First-principles data

* BCuS2(120) surface (No. 26): r2SCAN surface energy 0.32 J/m2
* FeO3Y (No. 161): r2SCAN+U density 5.48 g/cm³, energy above competing phases 49 meV/atom [experimental value: FeO3Y (perovskite, Pnma): density = 5.667 g/cm³ (from unit-cell volume)]
* ZnSn2TeO8 (C2/m): r2SCAN formation energy -1.55 eV/atom
* P3PaSr2 (No. 12): r2SCAN shear modulus 40 GPa, Young's modulus 100 GPa
* spinel MgNi2O4(100) surface: r2SCAN work function 5.38 eV
* BiSn4PTe4 (R3m): HSE06 (remark: without spin-orbit coupling) calculated band gap 0.09 eV
* alpha-Al2O3: DD-RSH-CAM calculated excess of the least direct gap over the band gap by DD-RSH-CAM 0.00 eV
* Sn2TaSe2 (Fmm2): r2SCAN+rVV10 volume 23.9 Å³/atom
* InO3Sc (No. 148): perturbation theory (r2SCAN) electronic permittivity, as AMSET was given it 4.3
* AlGeMn (No. 44): r2SCAN calculated band gap 0.00 eV [experimental value: AlGeMn (P4/nmm): band gap = 0 eV (metallic, no gap)]
* AgCd2InS4(100) surface (No. 82): r2SCAN+rVV10 surface energy 0.94 J/m2
* CaO4S (No. 121): r2SCAN+rVV10 volume 12.3 Å³/atom [experimental value: CaO4S (Cmcm): volume = 12.76 Å³/atom (diffraction)]
* Ga2VO4 (Imma), wavelength: 633, thickness: 10: r2SCAN mean ε2 of the transitions between bands from 800 to 2500 nm 1.6
* Ga3S4 (P-3m1), spin-orbit: if heavy: isotropic Eliashberg theory in r2SCAN superconducting temperature by isotropic Eliashberg theory 6.8 K
* Cl4Cs2I2Pd (No. 139): strained cells' levels (r2SCAN, without spin-orbit coupling) holes' deformation potential 1.3 eV
* Ba2NNaO4W (No. 99): G0W0 from r2SCAN calculated least direct gap by G0W0, before the exciton 3.11 eV